{"compound": "NaLaSe4", "space_group": "P4/nbm, #125", "system": "temperature: 600, carriers: electrons, doping: 19", "method": "r2SCAN's bands with HSE06's correction to the gap (with spin-orbit coupling)", "calculated E_gap with SO coupling [eV]": 1.45}
{"compound": "MgZn2Se3", "space_group": "Cc, #9", "method": "derived from HSE06 and from r2SCAN's bands fitted to HSE06's (with spin-orbit coupling)", "calculated E_gap with SO coupling [eV]": 2.65}
{"compound": "Sr4BiNTe", "space_group": "P4/nmm, #129", "system": "temperature: 600, carriers: holes, doping: 19", "method": "r2SCAN's bands with HSE06's correction to the gap (with spin-orbit coupling)", "calculated E_gap with SO coupling [eV]": 1.30}
{"compound": "CaIn2P2", "space_group": "P6_3/mmc, #194", "system": "temperature: 600, carriers: electrons, doping: 19", "method": "r2SCAN's bands with HSE06's correction to the gap (with spin-orbit coupling)", "calculated E_gap with SO coupling [eV]": 1.16}
{"compound": "Zn8Te7S", "space_group": "F-43m", "method": "DFT-HSE06", "calculated E_gap with SO coupling [eV]": 1.39}
{"compound": "Ag2ZnIn2S5", "space_group": "C222_1, #20", "system": "temperature: 900, carriers: holes, doping: 19", "method": "r2SCAN's bands with HSE06's correction to the gap (with spin-orbit coupling)", "calculated E_gap with SO coupling [eV]": 1.70}
{"compound": "Ga11O15N", "space_group": "P1, #1", "method": "DFT-HSE06", "calculated E_gap with SO coupling [eV]": 3.49, "crystallographic density Dx [g/cm3]": 6.07, "energy relative to the most stable decomposition products [meV per atom]": 46}
{"compound": "Bi2MoO6", "space_group": "Aea2", "method": "DFT-HSE06", "calculated E_gap with SO coupling [eV]": 3.48, "crystallographic density Dx [g/cm3]": 7.85, "energy relative to the most stable decomposition products [meV per atom]": -4, "experiment": "Bi2MoO6 (koechlinite, Pca21): density = 8.29 g/cm³ (calculated from X-ray cell); Bi2MoO6 (Pca21): band gap = 2.7 eV (approximate value)"}
{"compound": "ordered BaZr0.125Ti0.875O3", "space_group": "I4mm, #107", "method": "r2SCANh", "calculated E_gap with SO coupling [eV]": 3.11, "crystallographic density Dx [g/cm3]": 6.05, "energy relative to the most stable decomposition products [meV per atom]": 5}
{"compound": "BaMn6O12", "space_group": "C2/m, #12", "method": "DFT-HSE06", "calculated E_gap with SO coupling [eV]": 1.85}
{"compound": "ScGaS3", "space_group": "Cmc2_1, #36", "system": "temperature: 900, carriers: electrons, doping: 19", "method": "r2SCAN's bands with HSE06+D3's correction to the gap (with spin-orbit coupling)", "calculated E_gap with SO coupling [eV]": 2.56}
{"compound": "CdGa9Sb9Se", "space_group": "R3m, #160", "method": "HSE06+D3", "calculated E_gap with SO coupling [eV]": 0.58, "crystallographic density Dx [g/cm3]": 5.75, "energy relative to the most stable decomposition products [meV per atom]": 5}
{"compound": "K4NaNb5O15", "space_group": "Pm", "method": "r2SCANh", "calculated E_gap with SO coupling [eV]": 3.25, "crystallographic density Dx [g/cm3]": 4.59, "energy relative to the most stable decomposition products [meV per atom]": 6}
{"compound": "lead metastannate", "space_group": "R-3, #148", "system": "temperature: 900, carriers: electrons, doping: 19", "method": "r2SCAN's bands with HSE06+D3's correction to the gap (with spin-orbit coupling)", "calculated E_gap with SO coupling [eV]": 4.00, "experiment": "PbSnO3 (Fd-3m): band gap = 2.8 eV (powder, UV-vis diffuse reflectance)"}
{"compound": "TlYTe2", "space_group": "R-3m, #166", "system": "temperature: 900, carriers: electrons, doping: 19", "method": "r2SCAN's bands with HSE06's correction to the gap (with spin-orbit coupling)", "calculated E_gap with SO coupling [eV]": 0.89}
{"compound": "Ba3In2P4", "space_group": "C2/c", "system": "temperature: 600, carriers: electrons, doping: 19", "method": "r2SCAN's bands with HSE06's correction to the gap (with spin-orbit coupling)", "calculated E_gap with SO coupling [eV]": 1.82}
{"compound": "CuAlSeS", "space_group": "I2_12_12_1, #24", "system": "temperature: 600, carriers: holes, doping: 19", "method": "r2SCAN's bands with HSE06's correction to the gap (with spin-orbit coupling)", "calculated E_gap with SO coupling [eV]": 2.63}
{"compound": "chalcopyrite copper aluminum ditelluride", "system": "temperature: 900, carriers: electrons, doping: 19", "method": "r2SCAN's bands with HSE06's correction to the gap (with spin-orbit coupling)", "calculated E_gap with SO coupling [eV]": 2.06, "experiment": "CuAlTe2 (chalcopyrite, I-42d): band gap = 2.06 eV (300 K)"}
{"compound": "MgCdSi2P4", "space_group": "I-4", "system": "temperature: 600, carriers: electrons, doping: 19", "method": "r2SCAN's bands with HSE06's correction to the gap (with spin-orbit coupling)", "calculated E_gap with SO coupling [eV]": 2.11}
{"compound": "ordered Na0.75Li0.25GaSi2O6", "space_group": "P2, #3", "method": "DFT-HSE06", "calculated E_gap with SO coupling [eV]": 6.41, "crystallographic density Dx [g/cm3]": 3.83, "energy relative to the most stable decomposition products [meV per atom]": 21}
{"compound": "Ag2MgGeTe4", "space_group": "I-4, #82", "system": "temperature: 600, carriers: electrons, doping: 19", "method": "r2SCAN's bands with HSE06's correction to the gap (with spin-orbit coupling)", "calculated E_gap with SO coupling [eV]": 0.95}
{"compound": "ordered Ba0.5Ca0.5Ga2O4", "space_group": "Imm2, #44", "system": "temperature: 300, carriers: electrons, doping: 19", "method": "r2SCAN's bands with HSE06's correction to the gap (with spin-orbit coupling)", "calculated E_gap with SO coupling [eV]": 4.88}
{"compound": "ordered ZnSe0.5S0.5", "space_group": "P-4m2, #115", "method": "derived from HSE06 and from r2SCAN's bands fitted to HSE06's (with spin-orbit coupling)", "calculated E_gap with SO coupling [eV]": 2.66}
{"compound": "Y2TeSe2", "space_group": "Immm, #71", "system": "temperature: 600, carriers: holes, doping: 19", "method": "r2SCAN's bands with HSE06+D3's correction to the gap (with spin-orbit coupling)", "calculated E_gap with SO coupling [eV]": 1.81}
{"compound": "ordered PbHf0.75Ti0.25O3", "space_group": "Pm, #6", "method": "DFT-HSE06", "calculated E_gap with SO coupling [eV]": 3.65, "crystallographic density Dx [g/cm3]": 9.53, "energy relative to the most stable decomposition products [meV per atom]": 32}
{"compound": "V2As24O41", "space_group": "P222, #16", "method": "DFT-HSE06", "calculated E_gap with SO coupling [eV]": 3.26}
{"compound": "ordered In0.125Al0.875N", "space_group": "Cm, #8", "method": "r2SCANh", "calculated E_gap with SO coupling [eV]": 4.54, "crystallographic density Dx [g/cm3]": 3.95, "energy relative to the most stable decomposition products [meV per atom]": 46}
{"compound": "ordered BeTe0.75Se0.25", "space_group": "P-43m, #215", "system": "temperature: 300, carriers: electrons, doping: 19", "method": "r2SCAN's bands with HSE06's correction to the gap (with spin-orbit coupling)", "calculated E_gap with SO coupling [eV]": 2.42}
{"compound": "Sn3WO6", "space_group": "C2/c, #15", "system": "gap: HSE06, wavelength: 405, thickness: 500", "method": "HSE06 (with r2SCAN's spin-orbit coupling added)", "calculated E_gap with SO coupling [eV]": 2.63, "calculated difference between the minimum direct and fundamental band gaps including spin–orbit coupling [eV]": 0.00}
{"compound": "LiSr4CuO4(CO3)2", "space_group": "Amm2, #38", "method": "DFT-HSE06", "calculated E_gap with SO coupling [eV]": 2.73}
{"compound": "Al2SiTe", "space_group": "I-42d, #122", "system": "temperature: 600, carriers: electrons, doping: 19", "method": "r2SCAN's bands with HSE06's correction to the gap (with spin-orbit coupling)", "calculated E_gap with SO coupling [eV]": 1.47}
{"compound": "Pb4Zr3TiO12", "space_group": "Pm", "method": "DFT-HSE06", "calculated E_gap with SO coupling [eV]": 3.65, "crystallographic density Dx [g/cm3]": 7.88, "energy relative to the most stable decomposition products [meV per atom]": 39}